Nb2AlC2 in Immm, orthorhombic; HSE06 hybrid DFT; atomic volume 12.2 Å^3/atom
LiO8 in Cm, at 3 GPa; rev-vdW-DF2; atomic volume 9.8 Å^3/atom
CoPSe in P2_13, cubic; PET-OMat-S (machine-learned potential); atomic volume 14.6 Å^3/atom
Rh2IrTa3Zr6 in Cmmm, orthorhombic; HSEsol; atomic volume 18.5 Å^3/atom
TeBiI in P3m1; rVV10; atomic volume 39.1 Å^3/atom
AgMg5 in R32, rhombohedral; LAK; atomic volume 21.0 Å^3/atom
IrNaSSe in R3m, rhombohedral; MS-PBEl; atomic volume 23.3 Å^3/atom
ordered Cd0.4Hg0.4Zn0.2Te in Imm2, orthorhombic; Stillinger-Weber (force field); atomic volume 32.7 Å^3/atom
α-KrF2, under 4 GPa pressure; rVV10; atomic volume 15.7 Å^3/atom
CdCaNaAs in F-43m, cubic; HSEsol; atomic volume 23.7 Å^3/atom
SiO2 in I-42d, tetragonal, +3% strain applied along the [110] axis; r2SCAN+D3(BJ); atomic volume 14.9 Å^3/atom [expt.: unstrained SiO2 (P3221): volume = 12.56 Å³/atom (diffraction)]
ordered ZnS0.25Se0.75 in Cm, monoclinic; HSE06 hybrid DFT; atomic volume 22.4 Å^3/atom